Benchmark for cubic FeGe

Lattice constant a
- calculated, r2SCAN+rVV10: 4.663 Å
- calculated, DFT-PBE: 4.663 Å
- calculated, DFT-r2SCAN: 4.723 Å
- calculated, revPBE+D3: 4.591 Å
- calculated, DFT-PBEsol: 4.596 Å
- calculated, BLYP: 4.772 Å
- calculated, vdW-DF3-opt2: 4.629 Å
- calculated, r2SCAN+D3: 4.653 Å
- calculated, r2SCAN+D4: 4.663 Å
- calculated, BEEF-vdW: 4.686 Å
- calculated, PBE+D3: 4.612 Å
- calculated, optB88-vdW: 4.668 Å
- calculated, DFT (LDA): 4.537 Å
- calculated, OFR2: 4.606 Å
- experiment: 4.698 Å (B20, single crystal)

Volume
- calculated, MS2: 12.14 Å³/atom
- calculated, revPBE: 12.91 Å³/atom
- calculated, revPBE+D3: 12.1 Å³/atom
- calculated, LAK: 14.25 Å³/atom
- calculated, DFT-HSE06: 13.96 Å³/atom
- calculated, PBE0: 13.87 Å³/atom
- calculated, DFT (LDA): 11.68 Å³/atom
- calculated, DFT-PBEsol: 12.14 Å³/atom
- calculated, optB88-vdW: 12.71 Å³/atom
- calculated, r2SCANh: 13.59 Å³/atom
- calculated, AM05: 12.07 Å³/atom
- calculated, vdW-DF3-opt2: 12.4 Å³/atom
- calculated, rev-vdW-DF2: 12.45 Å³/atom
- calculated, DFT-r2SCAN: 13.17 Å³/atom
- experiment: 12.89 Å³/atom (diffraction)